Simulation summary

When the (100) face of tetragonal zirconium oxide (3.6 Å thick) is calculated with DFT (PBEsol), the surface energy is 0.95 J/m². When ZrO2 (tetragonal, P42/nmc) is measured, the mean surface energy is 0.9 J/m² (powder, nanostructure, surface enthalpy, nanocrystalline, area from XRD crystallite size, oxide melt solution calorimetry).
We ran r2SCAN meta-GGA on LaC2 (Fmmm) and found that its mean atomic volume is 17.1 Å³/atom. In the lab, LaC2 (I4/mmm) shows a volume of 16.95 Å³/atom (diffraction).
When the (110) face of antifluorite lithium sulphide (Fm-3m) (8.1 Å thick) is calculated with DFT (PBE), the ionization energy is 5.40 eV.
When the (11-20) face of trigonal SnGeSi (P3m1) (6.2 Å thick hydrogen-passivated film) is calculated with DFT (PBE), the electron affinity is 3.20 eV.
When Lu_Hf (6-fold site) in trigonal Hf2S2SeTe (P3m1) (substitution level 1/8) is calculated with rVV10, the ΔE_sub is -0.38 eV.
We ran r2SCAN meta-GGA on the (010) face of orthorhombic gallium orthoniobate (Cmmm) (13.4 Å thick) and found that its electron affinity is 5.19 eV.
We ran WC on monoclinic cadmium zinc sulfide Cd2ZnS3 (C2) (remark: doubtful: it includes the strain energy of another functional's geometry) and found that its formation energy from the elements is -0.69 eV per atom.
We ran r2SCAN+rVV10 on a 2D form of rhombohedral yttrium monochloride (R-3m) (2-layer slab) and found that its work function Φ is 4.83 eV.
When a film, in (110) orientation, of intermetallic MnCoAl2 (approximately 8 Å thick) is calculated with DFT (PBEsol), the lattice parameter along the a axis is 3.952 Å, the lattice parameter b is 6.104 Å, the avg. NN distance r_NN is 2.437 Å and the vertical distance between the top and bottom atoms is 6.165 Å.
When the (111) face of cubic lutetium dihydride (11.6 Å thick) is calculated with PET-OMat-S (machine-learned potential), the surface energy is 0.87 J/m².
When K3NaTa2Nb2O12 (P-4m2) is calculated with DFT (PBE) (remark: doubtful), the CBM effective mass is 0.41 m₀.
We ran HSE06@PBE on a neutral Se vacancy (site 1 of 2) in GaSe (P-6m2) (32-atom cell) (remark: doubtful) and found that its calculated largest energy gap near the Fermi level is 0.664 eV. When undoped GaSe (layered bulk, P-6m2) is measured, the band gap is 2.1 eV (photoluminescence).
When the (100) surface of TiCrO4 (Pmn21) (5.8 Å film) is calculated with r2SCAN meta-GGA (remark: doubtful: it includes the strain energy of another functional's geometry), the surface energy is 1.12 J/m².
We ran r2SCAN meta-GGA on the (10-10) surface of RuIr (P-3m1) (9.4 Å film) (remark: doubtful: it includes the strain energy of another functional's geometry) and found that its surface energy is 3.02 J/m².
When a 2D form of hexagonal boron monophosphide (P63/mmc) (2-layer slab) is calculated with DFT-LDA, the ionization energy is 5.36 eV.
When the (11-20) face of trigonal GaAlPSb (P3m1) (6.1 Å thick) is calculated with HSE06+D3(BJ), the electron affinity is 4.41 eV.